| compound | symmetry | case | theory | remark | result | lab value |
|---|---|---|---|---|---|---|
| strontium samarium iron sulfide SrSm₂FeS₅ | I4/mcm | (112) surface plane | RPBE | - | adsorption energy of atomic oxygen at the GGA-RPBE level 0.25 eV; *CO adsorption energy ΔE from RPBE -0.58 eV; E_ads(O) − E_ads(CO) (RPBE) 0.83 eV | - |
| zirconium nitride Zr₄N₃ | C2/m | (311̄) surface plane | r2SCAN | on (31−1), nearest to Zr | E_a(H₂O* dissociation, r2SCAN) 0.20 eV; transition-state (TS) energy for H₂O splitting at the r2SCAN level -0.531 eV | - |
| La2O2(CO3) | C2/c | - | r2SCAN | - | high-frequency dielectric constant ε_∞ (r2SCAN) 3.62 | - |
| hafnium nitride Hf₅N₄ | R3̄m | dilute Nb solute | r2SCAN | - | dissolution energy of niobium 0.12 eV; enthalpy of solution of Nb at saturation 0.12 eV; ΔV per Nb atom -2.2 Å3 | - |
| monoclinic ZrO₂ | - | - | HSE06 | - | theoretical E_g^dir 5.26 eV; theoretical E_g (with SOC) 5.21 eV | smallest direct gap 5.3 eV (monoclinic, electron energy loss spectroscopy), band gap 5.5 eV |
| Ta-V compound Ta₄V₉ | R3̄m | (011̄8) surface plane | r2SCAN | - | surface energy 2.81 J/m² | - |
| Cd₂ZnTe₂Se | Cmc2₁ | chromium on the cadmium site (Cr(Cd)) | the study of a defect in HSE06 (with r2SCAN's lattice and size correction) | - | donor ionisation energy E_C − E_D calculated with HSE06 1.62 eV; defect acceptor ionization energy E_A − E_V calculated with HSE06 1.49 eV; deepest defect transition level measured from the nearer of the VBM and CBM (HSE06) 0.21 eV | - |
| Dy-Ir-Sn compound Dy₂Ir₂Sn | P4/mbm | - | r2SCAN | - | cell volume per atom 21.2 A^3/atom | - |
| scandium nickel silicide Sc₂NiSi₂ | C2/m | - | r2SCAN+rVV10 | - | site magnetic moment (max.) 0.22 μB; saturation magnetization 0.09 T; magnitude of the spin polarisation P at the Fermi energy 27 %; E(lowest non-FM order) − E(FM) 7 meV per magnetic atom | - |
| sodium gold arsenide Na₂AuAs | Cmcm | - | r2SCAN+rVV10 | - | cell volume per atom 21.8 A^3/atom | - |
| Tl2LaAg2Te4 | C2/m | - | r2SCAN+rVV10 | - | formation energy -0.67 eV/atom | - |
| barium cobalt oxide Ba₄Co₃O₁₀ | Cmce | - | r2SCAN | - | bulk modulus B_0 108 GPa | - |